Simulation summary

r2SCAN meta-GGA gives monoclinic Hg3 S2 Te1 (No. 5) (in the Cd3TeS2 lattice) a calculated smallest direct gap of 1.044 eV.

HSE06 hybrid DFT gives orthorhombic Al1 O4 Sb1 (No. 63) a calculated smallest direct gap of 3.245 eV.

GW (G0W0@r²SCAN) predicts that tetragonal magnesium zinc selenide (MgZn2Se3) (No. 115) has a calculated smallest direct gap of 3.052 eV.

HSE06 hybrid DFT gives TaGaSeCl4 (C2) a calculated smallest direct gap of 2.689 eV.

PBEsol0 predicts that HfZr4S3Se7 (P3m1) (+1% uniaxial strain along [11-20]) has a calculated smallest direct gap of 2.174 eV.

HSE06 hybrid DFT predicts that chalcopyrite AgAlSe2 (No. 122) (pressurized to 0.5 GPa) has a calculated smallest direct gap of 2.337 eV. In the lab, AgAlSe2 (I-42d) at ambient pressure shows a band gap of 2.55 eV.

HSE06 hybrid DFT predicts that orthorhombic As1 Ir1 Te1 (No. 31) (-1% equibiaxial strain in (100)) has a calculated smallest direct gap of 2.045 eV, an energy relative to the unstrained cell of 3.911 meV/atom and a mean in-plane stress, positive in tension of -3.150 GPa.

GGA-PBEsol predicts that monoclinic Cd1 Se3 Te1 Zn3 (No. 8) ([001] axis strained uniaxially by -1.5%) has a calculated smallest direct gap of 0.370 eV.

HISS gives tetragonal Cu2 Mg1 O2 S2 Sr2 (No. 139) a calculated smallest direct gap of 3.494 eV.

r2SCAN meta-GGA gives monoclinic Al2 Ga2 P3 Sb1 (No. 5) (pressurized to 1.5 GPa) a calculated smallest direct gap of 1.431 eV.

HSE06 hybrid DFT predicts that trigonal Al3 As1 N1 P1 (No. 156) has a calculated smallest direct gap of 0.186 eV.

r²SCAN+D3(BJ) gives monoclinic Al2 As3 Ga2 P1 (No. 8) a calculated smallest direct gap of 1.453 eV.

r²SCANh predicts that wurtzite BP ([11-20] axis strained uniaxially by +2%) has a calculated smallest direct gap of 3.250 eV. As measured, BP (F-43m) has a smallest direct gap of 4.25 eV (film, photo- and electroreflectance).

HSE12+SOC predicts that hexagonal aluminum carbide (Al2C) (No. 194) has a calculated smallest direct gap of 1.365 eV.

HSE06 hybrid DFT predicts that monoclinic thallium rubidium bismuth sulfide (TlRbBi2S4) (No. 5) (in the CsRbBi2S4 lattice) has a calculated smallest direct gap of 2.255 eV.

DFT-LDA predicts that orthorhombic Cl3 Cs2 F1 H2 (No. 42) (uniaxially strained by +2.4% along [100], zero transverse strain) has a calculated smallest direct gap of 4.696 eV.